DFT-PBE predicts that KSbN2O8 (R-3) has an average volume per atom of 12.4 Å^3/atom.

Experiment gives MgNb2O6 (columbite, Pbcn) a density of 5.04 g/cm³. DFT-PBEsol predicts that MgNb2O6 (P21212) has a crystallographic density Dx of 5.019 g/cm³, a mean distance to the closest neighbouring atom of 1.916 Å, a unit-cell edge length a of 5.058 Å, a unit cell dimension b of 14.08 Å and a c lattice constant of 5.687 Å.

SevenNet-l3i5+D3(BJ) (machine-learned potential) predicts that Al4Se3S (P3m1) has a lowest optical-branch frequency at the BZ center (negative for an imaginary mode) of 18.02 cm-1.

DFT-r2SCAN gives TiNb2CN2 (P3m1) (+2.4% uniaxial strain along [11-20], other dimensions held) a mean distance to the closest neighbouring atom of 2.178 Å, a smallest first-neighbour distance of niobium of 2.195 Å and a maximum first-shell bond length around niobium of 2.258 Å.

DFT-r2SCAN predicts that TaV6N7 (R-3) has an average volume per atom of 9.0 Å^3/atom.

PBE+D3(BJ) gives NbWSe2Te2 (P3m1) (-1% biaxial strain in the (0001) plane) a unit-cell edge length a of 3.416 Å, a c lattice constant of 13.13 Å, a crystallographic density Dx of 8.638 g/cm³, a mean distance to the closest neighbouring atom of 2.621 Å, a smallest first-neighbour distance of niobium of 2.571 Å and a maximum first-shell bond length around niobium of 2.770 Å.

DFT (LDA) predicts that YZn3PAs2 (P-6m2) (+1.5% biaxial strain in the (11-20) plane) has a unit-cell edge length a of 4.426 Å, a c lattice constant of 10.45 Å, a crystallographic density Dx of 4.429 g/cm³, a mean distance to the closest neighbouring atom of 2.389 Å, a smallest first-neighbour distance of zinc of 2.290 Å and a maximum first-shell bond length around zinc of 2.608 Å.

PET-MAD-S 1.6+D3(BJ) (machine-learned potential) gives Hf2ZrS3Se3 (P3m1) a lowest optical-branch frequency at the BZ center (negative for an imaginary mode) of 19.74 cm-1.

DFT-PBE predicts that SrCaZr2O6 (P4/mmm) has a calculated VBM–CBM gap of 3.26 eV.

PBE0@PBE gives Tl2CdSnTe4 (I-42m) (+1.5% uniaxial strain along [110], other dimensions held) a calculated VBM–CBM gap of 1.64 eV.

DFT-PBE predicts that CdZnO2 (P3m1) (+2% biaxial strain in the (0001) plane, other dimensions held) has a mean distance to the closest neighbouring atom of 2.068 Å, a smallest first-neighbour distance of zinc of 1.987 Å and a maximum first-shell bond length around zinc of 2.100 Å.

Experimentally, Li3AlAs2Mo2O14 (P-1) has a volume of 11.31 Å³/atom (298 K, diffraction). MACE-MPA-0 (machine-learned potential) predicts that Li3AlAs2Mo2O14 (P-1) has an average volume per atom of 11.8 Å^3/atom.

GFN1-xTB (tight binding) gives AlB3N4 (Imm2) (remark: doubtful: it relaxed to a cell whose proportions differ from the given one's by over 8%) an average volume per atom of 11.6 Å^3/atom.

PET-OMAD-S (machine-learned potential) gives BaCd2Sb2 (P-3m1) a lowest optical-branch frequency at the BZ center (negative for an imaginary mode) of 38.43 cm-1.

DFT-r2SCAN gives CuAl2B6 (R-3m) a calculated VBM–CBM gap of 0.00 eV.

revPBE predicts that LaBi (Fm-3m) (on the lattice of LaSb) has a density of electronic states g(E) within roughly 0.2 eV on either side of the Fermi level of 0.147 states/eV per atom.

DFT (LDA) predicts that LiCaTl2 (F-43m) (remark: doubtful: it includes the strain energy of another functional's geometry) has a formation energy from the elements of -0.30 eV/atom.

DFT (LDA) predicts that AlBNP (P3m1) (-1% biaxial strain in the (0001) plane) has an average volume per atom of 11.0 Å^3/atom.

PET-OMat-S (machine-learned potential) predicts that Ga2NP (P3m1) has an average volume per atom of 16.1 Å^3/atom.

DFT-PBE gives Mo2Ru3Ag3 (Amm2) (+3.6% shear strain between [001] and [010]) a density of electronic states g(E) within roughly 0.2 eV on either side of the Fermi level of 0.671 states/eV per atom.

GFN1-xTB (tight binding) gives Ga5P3As2 (R3m) (-0.75% biaxial strain in the (0001) plane) an average volume per atom of 22.8 Å^3/atom.

PET-OMat-S (machine-learned potential) predicts that PtNiGeSi (Pmc21) (-1% biaxial strain in the (001) plane) has an energy relative to the unstrained structure of 1.502 meV per atom and an average in-plane normal stress (+ tensile, − compressive) of -1.702 GPa.

DFT-PBE predicts that YAlIn2N4 (Pmm2) (on the lattice of YSc2AlN4) has a calculated VBM–CBM gap of 0.53 eV.

PET-OMAD-S (machine-learned potential) gives KNbO3 (Pm-3m) a lowest optical-branch frequency at the BZ center (negative for an imaginary mode) of -168.7 cm-1.

MACE-MPA-0 (machine-learned potential) gives Ga2AlSb3 (Imm2) (+1% uniaxial strain along [100]) an average volume per atom of 29.9 Å^3/atom.

DFT-PBE gives FeCoAl2 (Fm-3m) a calculated VBM–CBM gap of 0.00 eV.

DFT-PBEsol predicts that magnesium metaphosphate (MgP2O6) (P42/mnm) has a reciprocal of the direction-averaged inverse hole effective mass of 1.625 m₀, a G_VRH of 141.1 GPa, an aggregate Young's modulus Y (VRH) of 354.5 GPa, a single-crystal elastic constant C11 of 302.7 GPa and a single-crystal elastic constant C12 of 215.3 GPa.

PBE+D3(BJ) predicts that Zr2S3Se (P3m1) has a crystallographic density Dx of 4.447 g/cm³, a mean distance to the closest neighbouring atom of 2.595 Å, a unit-cell edge length a of 3.572 Å and an average distance from the Zr site to its 6 nearest neighbors of 2.608 Å.

PW91 gives CrCoB8 (C2/m) a density of electronic states g(E) within roughly 0.2 eV on either side of the Fermi level of 0.338 states/eV per atom.

GLLB-SC gives WMoSe4 (P-6m2) an electron band mass of 0.51 m₀.

DFT-PBE gives AlInO3 (R-3c) (+1% biaxial strain in the (0001) plane) an average volume per atom of 10.4 Å^3/atom.

DFT-r2SCAN predicts that WMoN (P2/m) has a density of electronic states g(E) within roughly 0.2 eV on either side of the Fermi level of 0.525 states/eV per atom.